First-principles data

| Formula | Symmetry | Case | Theory | Result | experiment |
|---|---|---|---|---|---|
| Mg2Bi2O5 | Pnma | NSP calculation | r2SCAN+U+rVV10 | calculated smallest direct gap 2.80 eV | - |
| CsCr2F6 | Imma | - | hybrid DFT (HSE06) | calculated smallest direct gap 0.36 eV | - |
| TaZrInN4 | P41 | - | DFT (r2SCAN) | calculated smallest direct gap 0.98 eV | - |
| AlSiSe | R-3m | - | hybrid DFT (HSE06) | calculated smallest direct gap 2.35 eV; bandgap calculated with spin–orbit coupling (SOC) 1.75 eV | - |
| Ge2TcO6 | Pbcn | - | hybrid DFT (HSE06) | calculated smallest direct gap 3.12 eV | - |
| Ag5B2F12 | P-1 | - | hybrid DFT (HSE06) | calculated smallest direct gap 2.16 eV | - |
| PdMg2O4 | Imma | - | hybrid DFT (HSE06) | calculated smallest direct gap 2.53 eV | - |
| BaMgO2 | P3121 | - | hybrid DFT (HSE06) | calculated smallest direct gap 4.87 eV | - |
| Zr3LaN5 | R3m | - | DFT (r2SCAN) | calculated smallest direct gap 1.77 eV | - |
| NbCuO3 | C2/m | - | hybrid DFT (HSE06) | calculated smallest direct gap 2.26 eV; bandgap calculated with spin–orbit coupling (SOC) 2.23 eV | smallest direct gap 2.09 eV (powder, diffuse reflectance), band gap 1.89 eV (powder, diffuse reflectance) |
| V4Nb2O9 | P3c1 | - | hybrid DFT (HSE06) | calculated smallest direct gap 1.17 eV | - |
| Al2Si2O7 | C2/m | - | hybrid DFT (HSE06) | calculated smallest direct gap 7.30 eV | - |
| Al2CuPN4 | Pnma | - | hybrid DFT (HSE06) | calculated smallest direct gap 4.18 eV | - |
| ordered inverse spinel TiMg2O4 | - | NSP calculation | DFT (r2SCAN) | calculated smallest direct gap 3.97 eV | - |
| Mo4MnCoNiB7N7SeS7Cl6 | P-3 | - | hybrid DFT (HSE06) | calculated smallest direct gap 1.86 eV | - |
| Bi2S3 | R-3m | - | r2SCAN+rVV10 | calculated smallest direct gap 0.98 eV | Bi2S3 (Pnma): smallest direct gap 1.7 eV (electrodeposited film) |
| Ga5Ge2 | Pnma | no spin | DFT (r2SCAN) | calculated smallest direct gap 0.71 eV | - |
| C-type GaP3O9 | Cc | - | hybrid DFT (HSE06) | calculated smallest direct gap 7.29 eV | - |
| spinel Cr2CdS4 | - | - | hybrid DFT (HSE06) | calculated smallest direct gap 2.14 eV | - |
| K3Si3N5 | P-1 | - | hybrid DFT (HSE06) | calculated smallest direct gap 3.78 eV; D_calc 3.00 g/cc; energy relative to the most stable decomposition products 143 meV/atom | - |
| Ga2CoO5 | P-1 | - | r2SCAN+U | calculated smallest direct gap 1.79 eV | - |
| TcCuLa2O6 | P21/c | - | r2SCAN+U | calculated smallest direct gap 0.71 eV | - |
| Cs2AgBF6 | P4/nbm | - | HSEsol | calculated smallest direct gap 3.13 eV; D_calc 4.41 g/cc; energy relative to the most stable decomposition products 24 meV/atom | - |
| Mg3La2N4 | P-3m1 | - | DFT (r2SCAN) | calculated smallest direct gap 0.05 eV | - |